PBE predicts that Li1 Na1 O6 Ta2 (Amm2, no. 38) has a computed smallest direct gap of 2.901 eV.
PBEsol predicts that a sheet of SnBiSbTe4 has a conduction band minimum below the vacuum level of 4.5 eV.
PBEsol gives Ge3N4 (P31c) a compression modulus of 174 GPa. When it is measured, the bulk modulus is 178 GPa (α).
PBE predicts that ScIn3O6 (P-3m1) (+0.8% uniaxial strain along [11-20]) has a mean atomic volume of 14 Å³ per atom.
PBE gives Fe7 Ni1 (Im3̄m, no. 229) ((111) biaxial strain, ε = -1.6%) a unit cell dimension a of 5.677 angstrom, a crystallographic density D_x of 8.165 g/cc, an average nearest-neighbour interatomic distance of 2.444 angstrom, a smallest first-neighbour distance of iron of 2.444 angstrom, a first-shell Fe bond distance (max.) of 2.501 angstrom and an out-of-plane strain normal to (111) of 0.984 %.
PBEsol gives a two-dimensional crystal of As2 S3 a conduction band minimum below the vacuum level of 4.7 eV.
r2SCAN predicts that zinc-blende ZnS (F4̄3m, no. 216) ([001], [110] shear strain component = +2.25%) has a computed energy band gap of 2.7 eV. As measured, unstrained ZnS (cubic, F-43m) has a band gap of 3.8 eV (single crystal).
GLLB-SC gives a sheet of HfSn2S5Se (+2.4% biaxial strain in its plane) a computed smallest direct gap of 1.906 eV.
PBE gives Al4 N3 P1 (P4̄3m, no. 215) a lowest Γ-point phonon frequency excluding acoustic modes (imaginary reported as negative) of 238.4 cm⁻¹.
B3LYP gives Ba2ScTaO6 (Pmm2) (-2% biaxial strain in the (010) plane) a computed smallest direct gap of 2.859 eV. In experiments on unstrained Ba2ScTaO6 (Fm-3m), the band gap is 4.66 eV (powder, diffuse reflectance).
PBEsol predicts that Ag2 Ni1 Sn1 (Fm3̄m, no. 225) (at 6 GPa) has a DOS within ~0.2 eV of E_F of 0.461 states/eV per atom and a ⟨v_F⟩ of 7.075 10⁵ m/s.
PET-MAD-S 1.6 (machine-learned potential) predicts that NaZn3Al (P6/mmm) has a formation energy of 0.0 eV/atom.
PBE+D3(BJ) gives S1 Se3 Zr2 (P3m1, no. 156) a formation energy of -1.4 eV/atom.
PBE gives cubic perovskite BaTiO₃ (remark: without LO-TO splitting) a top zone-centre optical mode of 452 cm⁻¹. In experiments on BaTiO3 (P4mm), the highest zone-centre phonon is 515 cm⁻¹ (single crystal, Raman).
rev-vdW-DF2 predicts that PtReS4 (P2/m) has a mean atomic volume of 18 Å³ per atom.
PBEsol predicts that Pb2MgS2Se (P3m1) has a m_e* of 0.26 m₀.
r2SCAN predicts that Cr1 La1 O6 Te1 (P3̄1c, no. 163) has a max. atomic spin moment m_s of 2.850 μB.
PBEsol gives O5 Sn1 W1 (Pmn2₁, no. 31) (-1.2% uniaxial deformation along [001]) a unit cell dimension a of 3.816 angstrom, a cell length b of 3.864 angstrom, a lattice parameter c of 13.29 angstrom, a crystallographic density D_x of 6.482 g/cc, an average nearest-neighbour interatomic distance of 1.883 angstrom and a smallest first-neighbour distance of oxygen of 1.783 angstrom.
MACE-MPA-0 (machine-learned potential) gives hcp Mg (P6₃/mmc, no. 194) ((112̄0) biaxial strain, ε_∥ = -3.6%, ε_⊥ = 0) a lowest Γ-point phonon frequency excluding acoustic modes (imaginary reported as negative) of 129.5 cm⁻¹.
PBE gives Nd2Cr4Si5 (Ibam) a formation energy of -0.2 eV/atom.
r2SCAN gives Nb2 O8 Ta1 Ti1 (Pm, no. 6) ((010) biaxial strain, ε_∥ = +1.6%, ε_⊥ = 0) an average nearest-neighbour interatomic distance of 1.977 angstrom, a smallest first-neighbour distance of tantalum of 1.988 angstrom and a first-shell Ta bond distance (max.) of 2.047 angstrom.
r2SCAN predicts that Co1 Pd1 (P3m1, no. 156) has a magnetic moment of 1.1 μB per atom. In experiments on Co1 Pd1 (Fm-3m), the saturation moment per atom is 1.16 μB (extrapolated to 0 K and infinite field, magnetic induction).
r2SCAN predicts that Li2CoVF7 (Imma) has a magnetic moment of 0.1 μB per atom.
HSE06@PBE predicts that a two-dimensional crystal of Mo1 S4 W1 has a computed energy band gap of 2.4 eV.